orthorhombic AgBaNdTe3 (Cmcm, no. 63) by r2SCAN+rVV10 → density 6.43 g cm⁻³, formation energy ΔE_cp relative to the most competing phases -46 meV atom⁻¹
Ca2Ge2O6(O2) (P-1) by r2SCAN → largest atomic magnetic moment 0.55 μ_B, saturation magnetization 0.00 T
orthorhombic Ag2MgO2 (P21212, no. 18) by r2SCAN → density 6.34 g cm⁻³, formation energy ΔE_cp relative to the most competing phases 92 meV atom⁻¹, cohesive energy per atom 3.81 eV per atom
In2RuO6 (P-31m) by r2SCAN → largest atomic magnetic moment 1.13 μ_B, saturation magnetization 0.22 T, unsigned degree of spin polarisation at E_F 100 %, energy of the lowest non-ferromagnetic order relative to the ferromagnetic state 16 meV per magnetic atom
trigonal BGaMo (P-3m1, no. 164) by r2SCAN → density 7.80 g cm⁻³, cohesive energy per atom 5.17 eV per atom, DOS at E_F 0.386 per eV per atom
orthorhombic S5Y2Zr (Pmc21, no. 26), without spin polarization by r2SCAN+rVV10 → mean atomic volume 20.5 Å^3/atom
monoclinic Bi3Cr2 (P21/c, no. 14) by r2SCAN+rVV10 → largest atomic magnetic moment 3.31 μ_B, saturation magnetization 0.01 T, unsigned degree of spin polarisation at E_F 12 %
orthorhombic Fe8Mn3O16 (Ama2, no. 40) by r2SCAN+U → mean atomic volume 11.0 Å^3/atom
Co2BPSe6 (P-1) by r2SCAN+rVV10 → density 5.57 g cm⁻³, formation energy ΔE_cp relative to the most competing phases -18 meV atom⁻¹
hexagonal BeMg2O3 (P61, no. 169) by r2SCAN → density 3.01 g cm⁻³, formation energy ΔE_cp relative to the most competing phases 127 meV atom⁻¹, cohesive energy per atom 5.47 eV per atom
hexagonal FeGe3Mn5 (P63/mcm, no. 193) by r2SCAN (remark: the magnetic order is undecided) → largest atomic magnetic moment 3.51 μ_B, saturation magnetization 0.00 T, unsigned degree of spin polarisation at E_F 0.00 %, energy of the lowest non-ferromagnetic order relative to the ferromagnetic state -8 meV per magnetic atom
monoclinic Mn8Nb3Zr (Cm, no. 8), (11-1) surface plane by r2SCAN → surface formation energy 2.27 J m⁻²
cubic BHoIr3 (Pm-3m, no. 221) by r2SCAN → density 17.04 g cm⁻³, DOS at E_F 0.46 per eV per atom
monoclinic AlLaO5Tc (C2/c, no. 15), (11-1) surface plane by r2SCAN → surface formation energy 1.48 J m⁻²
Sb2Se2S (R-3m) by HSE06 → calculated band gap E_g 0.31 eV [experiment: Sb2Se2S (alloy, Pnma): band gap 1.25 eV (nanostructure, optical absorption)]
monoclinic Al4O12Ru3 (P21/c, no. 14) by r2SCAN → mean atomic volume 9.4 Å^3/atom
rhombohedral Li3S2 (R-3, no. 148) by r2SCAN → formation enthalpy -1.24 eV per atom
TeO3 (C2/c), (11-1) surface by r2SCAN → surface formation energy 0.62 J m⁻²
rhombohedral Ag2Bi2PbTe2 (R-3m, no. 166) by r2SCANh → total magnetic moment per atom 0.00 μ_B/atom
Bi2IrVTe6 (P21) by r2SCAN+rVV10 → largest atomic magnetic moment 2.07 μ_B, saturation magnetization 0.00 T, energy of the lowest non-ferromagnetic order relative to the ferromagnetic state -2 meV per magnetic atom
tetragonal Fe3H (I4/mmm, no. 139) by r2SCAN with spin-orbit coupling in second variation → MCA constant K at the r²SCAN level -1.05 MJ/m³, magnetocrystalline anisotropy energy per magnetic atom (r2SCAN) -0.082 meV, orbital magnetic moment of the most magnetic atom (r2SCAN) 0.052 μ_B
triclinic InS5TaTl2 (P-1, no. 2) by r2SCAN → density 5.80 g cm⁻³, formation energy ΔE_cp relative to the most competing phases 42 meV atom⁻¹, cohesive energy per atom 4.06 eV per atom
orthorhombic NbO6SrV (Pna21, no. 33) by r2SCAN → density 4.78 g cm⁻³, formation energy ΔE_cp relative to the most competing phases 46 meV atom⁻¹, cohesive energy per atom 6.27 eV per atom
trigonal Cr4Si3 (P-31m, no. 162) by r2SCAN → mean atomic volume 12.3 Å^3/atom